DFT results

Calculations on the (10-10) surface plane of Co3Zn (R-3m) (film thickness 6.5 Å) with DFT-r2SCAN yield a surface energy of 2.10 J/m2.
With r2SCAN+D3(BJ)-ATM, we obtain for the neutral titanium vacancy (site 4 of 4) in Ti4NbAl11 (P4mm) (supercell size: 64 atoms, reference: pure elements) a formation energy of 2.14 eV.
With DFT-HSE06, we obtain for the (100) surface plane of CsHg2InSe4 (I222) (film thickness 13.7 Å) an electron affinity of 3.32 eV.
Calculations on the neutral indium vacancy (site 5 of 6) in ScIn6GaN8 (Pm) (32-atom host supercell) with r2SCAN+D3(BJ) yield a net spin moment of the cell of 3 μB and a largest spin moment on one atom of 0.728 μB.
With optPBE-vdW, we obtain for the (100) surface plane of plutonium(III) oxybromide (P4/nmm) (film thickness 4.0 Å) a largest spin moment on one atom of 5.001 μB.
Calculations on the (001) surface plane of Ca2LaSbO6 (P2_1/c) (film thickness 12.3 Å) with DFT-PBEsol (remark: doubtful: the cells may differ in a second way, such as a distortion that only some of them made, so their differences needn't come from the stated change) yield a theoretical band gap of 2.73 eV.
Calculations on In substituting for Ta in Ta2AlC MAX phase (P63/mmc) (1 in 16) with vdW-DF3-opt1 yield a density of states within about 0.4 eV of the Fermi level of 0.309 states/eV per atom.
With DFT-r2SCAN, we obtain for the neutral oxygen vacancy (next to 1 Co and 1 V) in melilite-type K2CoV2O7 (24-atom host supercell) a mean outward shift of the defect site's first shell of neighbours of -0.191 Å and a largest shift of a host atom of 1.481 Å.
Calculations on neutral lead on the iron site in Ba3Fe2PbO9 (P-3m1) (30-atom host supercell) with DFT-r2SCAN yield a density of states within about 0.4 eV of the Fermi level of 0.070 states/eV per atom, a spin polarisation near the Fermi level of 89.30 %, a net spin moment of the cell of 12 μB and a largest spin moment on one atom of 3.428 μB.
With DFT-HSE06, we obtain for a neutral Al-on-Si antisite (4-fold site) in Y2Ni4AlSi3 (P-4m2) (30-atom cell, from the pure elements) (remark: doubtful: it includes the strain energy of another functional's geometry) a formation energy of 0.58 eV.
With DFT-r2SCAN, we obtain for the (110) surface plane of MgV2Ir3 (P4/mmm) (film thickness 9.9 Å) a density of states within about 0.2 eV of the Fermi level of 0.841 states/eV per atom.
With DFT-r2SCAN, we obtain for an isolated sheet of PtSSe (C2/m) (2-layer) an electron affinity of 4.65 eV.
With DFT-PBEsol, we obtain for an arsenic atom occupying a phosphorus lattice site in KGaPH (P3m1) (As doping level: 25%) a theoretical widest gap near the Fermi level of 1.632 eV and a theoretical gap between filled and empty levels of 1.632 eV.
Calculations on Cs2PdS2 (Cmc2_1) with DFT-r2SCAN yield a mean electron effective mass of 1.03 m_e.
With HSEsol, we obtain for a neutral Si vacancy (site 1 of 3) in TiRu6Si5 (C2/m) (36-atom cell) a density of states within about 0.4 eV of the Fermi level of 0.154 states/eV per atom.
Calculations on PrFe4As12 (Im-3) with vdW-DF2 yield a largest spin moment on one atom of 1.966 μB. Measurements on PrFe4As12 (Im-3) find an ordered moment of 1.59 μB (filled skutterudite, for Pr, 2 K, in 0.5 T along [001]).
Calculations on the (100) surface of WCoPt2 (I4/mmm) (3.8 Å film) with DFT-PBEsol yield a density of states within about 0.2 eV of the Fermi level of 1.248 states/eV per atom, a spin polarisation near the Fermi level of -9.95 % and a largest spin moment on one atom of 0.916 μB.
With DFT-PBEsol, we obtain for V6BC3 (C2/m) a volume of 9.7 Å³/atom.
Calculations on CaLaY2C8 (Imma) with PET-OMAD-S (machine-learned potential) yield a formation energy of -0.05 eV/atom.
With DFT-HSE06, we obtain for a neutral Ga vacancy in LiGaI4 (I-4) (48-atom cell) (remark: doubtful) a theoretical widest gap near the Fermi level of 1.269 eV.
With DFT-r2SCAN, we obtain for the neutral nickel vacancy (site 2 of 5) in Fe3Co2Pt2Ni5 (Pmm2) (supercell size: 48 atoms, reference: pure elements) a formation energy of 1.97 eV.
Calculations on PtCo3Ni (Cm) with PET-OMat-S (machine-learned potential) yield a shear modulus (Hill average) of 99.14 GPa, a Young's modulus (Hill average) of 256.3 GPa, a Poisson's ratio (Hill average) of 0.293, a longitudinal speed of sound in a polycrystal of 5.348 km/s, a transverse speed of sound in a polycrystal of 2.896 km/s and an elastic Debye temperature of 419.1 K.
With DFT-PBEsol, we obtain for the (10-10) surface plane of Zr2NbCN2 (P-3m1) (film thickness 11.1 Å) a work function of 3.39 eV.
Calculations on Cu4ZnCdSi2S4Se4 (P1) with B3LYP (remark: doubtful: it includes the strain energy of another functional's geometry) yield an energy of mixing from Cu2ZnSiS2Se2 and Cu2CdSiS2Se2 in the C2 structure of 4.742 meV/atom.
Calculations on silver(I) sulfite (P2_1/c) with DFT-PBEsol yield a volume of 14.3 Å³/atom. Experimentally, Ag2SO3 (P21/c) has a volume of 14.69 Å³/atom (diffraction).
Calculations on the (100) surface plane of ScCuSSe (C2/m) (film thickness 12.4 Å) with HISS yield a theoretical band gap of 2.12 eV.
Calculations on the (11-20) surface plane of ordered In0.8Ga0.2As (R3m) (film thickness 6.4 Å) with LAK yield an electron affinity of 4.37 eV.
With DFT-PBEsol, we obtain for the (11-20) surface of MgYRh4Sb2 (R-3m) (6.7 Å film) (remark: doubtful: this method may have relaxed the cell to another structure than the given one) a surface energy of 1.29 J/m2.
Calculations on Ga substituting for In (11-fold site) in Ni4Ag3In3 (P-3m1) (1 in 9) with DFT-PBEsol yield a density of states within about 0.4 eV of the Fermi level of 0.571 states/eV per atom.
Calculations on SiSe2 (C2/m) with DFT (LDA) yield a theoretical widest gap near the Fermi level of 1.812 eV and a theoretical gap between filled and empty levels of 1.812 eV. Experiment gives SiSe2 (phase not stated) a band gap of 2.4 eV.
With HSE12, we obtain for a neutral Sn vacancy (site 3 of 3) in Sn3PtS5Te3 (Cm) (24-atom cell) a density of states within about 0.4 eV of the Fermi level of 0.097 states/eV per atom.
Calculations on Ba2Au7Bi (P-4m2) with DFT-r2SCAN yield a lattice constant a of 4.537 Å and a lattice constant c of 12.28 Å.